Simulation summary

Q: What does r²SCAN give for Zn substituting for Al in Ga4Al2P5N (space group C2) (1 in 6)?
A: The calculated widest DOS gap near the Fermi level E_F is 1.139 eV and the calculated E_gap (HOMO-LUMO) is 0.000 eV.

Q: What does LDA give for a Si-for-P substitution (SiP) (next to 2 Al and 2 In) in ordered In0.4Al0.6P0.8As0.2 (space group Imm2) (12.5% Si doping)?
A: The calculated widest DOS gap near the Fermi level E_F is 0.796 eV and the calculated E_gap (HOMO-LUMO) is 0.000 eV.

Task: estimate the PBE+D3(BJ) result for an As-for-Se substitution (AsSe) (site 3 of 3) in ordered WSe1.5Te0.5 (space group P3m1) (8.33% As doping).
Answer: calculated widest DOS gap near the Fermi level E_F 0.388 eV and calculated E_gap (HOMO-LUMO) 0.000 eV

Task: estimate the GGA-PBEsol result for a Zn-for-Na substitution (ZnNa) in rhombohedral sodium niobate (space group R3c) (12.5% Zn doping).
Answer: calculated widest DOS gap near the Fermi level E_F 2.343 eV and calculated E_gap (HOMO-LUMO) 0.000 eV
In experiments on undoped NaNbO3 (Pbcm), the band gap is 3.26 eV.

Q: What does AM05 give for a neutral O vacancy (VO) in sodium gallate (space group R-3m) (simulation box of 28 atoms)?
A: The calculated widest DOS gap near the Fermi level E_F is 2.080 eV and the calculated E_gap (HOMO-LUMO) is 2.080 eV.

Task: estimate the GGA-PBEsol result for NaLiNb2O6 (space group R3).
Answer: calculated widest DOS gap near the Fermi level E_F 3.104 eV and calculated E_gap (HOMO-LUMO) 3.104 eV

Task: estimate the HSE result for a neutral O vacancy (VO) (site 1 of 2) in GaAlO3 (space group R32) (simulation box of 40 atoms).
Answer: calculated widest DOS gap near the Fermi level E_F 4.547 eV and calculated E_gap (HOMO-LUMO) 4.547 eV
Experiment gives GaAlO3 (alloy, R-3c) a band gap of 6.45 eV (film, XPS energy-loss onset).

Q: What does GGA-PBE give for a Sb-for-P substitution (SbP) (site 1 of 2) in ordered AlP0.8As0.2 (space group I-4m2) (on 1 of 12 sublattice sites)?
A: The calculated widest DOS gap near the Fermi level E_F is 1.399 eV and the calculated E_gap (HOMO-LUMO) is 1.399 eV.